chrysoberyl (BeAl2O4): theory against experiment

Volume
- calculated, rVV10: 8.45 Å³/atom
- calculated, HSEsol: 7.97 Å³/atom
- calculated, PBEsol, at 300 K with vibrations, on the crystal relaxed again in that: 8.29 Å³/atom
- calculated, PBE: 8.373 Å³/atom
- calculated, PBEsol: 8.18 Å³/atom
- calculated, LAK: 8.2 Å³/atom
- calculated, LDA: 7.95 Å³/atom
- calculated, SCAN: 8.08 Å³/atom
- calculated, PBE0: 8.1 Å³/atom
- calculated, r2SCAN: 8.13 Å³/atom
- calculated, rev-vdW-DF2: 8.28 Å³/atom
- calculated, HSE06: 8.1 Å³/atom
- calculated, vdW-DF-cx: 8.25 Å³/atom
- calculated, vdW-DF3-opt2: 8.25 Å³/atom
- experiment: 8.12 Å³/atom (298 K, diffraction)
- experiment: 8.16 Å³/atom (diffraction)
- experiment: 8.14 Å³/atom (diffraction)
- experiment: 8.14 Å³/atom (diffraction)

Thermal expansion at 300 K
- calculated, a learned potential, quasi-harmonic to first order, on a structure that the potential relaxed and DFT didn't: 5.3 10⁻⁶/K
- calculated, r2SCAN: 5.8 10⁻⁶/K
- calculated, r2SCAN, quasi-harmonic to first order: 5.7 10⁻⁶/K
- experiment: 6 10⁻⁶/K (chrysoberyl, principal axis 1)
- experiment: 6.5 10⁻⁶/K (single crystal)

Grüneisen parameter at 300 K
- calculated, a learned potential, quasi-harmonic to first order, on a structure that the potential relaxed and DFT didn't: 1.23
- calculated, r2SCAN, quasi-harmonic to first order: 1.29
- experiment: 1.272 (olivine, 298 K, ultrasonic pulse)

Static dielectric constant
- calculated, PBEsol: 9.12
- calculated, PBE0: 8.85
- calculated, HSE06: 8.82
- calculated, r2SCAN: 8.79
- calculated, r2SCAN+D3: 8.61
- calculated, RPBE: 9.97
- calculated, r2SCAN+D4: 8.66
- calculated, HSEsol: 8.57
- calculated, LDA: 8.76
- calculated, BLYP: 10
- calculated, PBE: 9.58
- calculated, HSE06+D3: 8.41
- calculated, B3LYP: 9.3
- calculated, revPBE: 9.88
- experiment: 8.93 (chrysoberyl)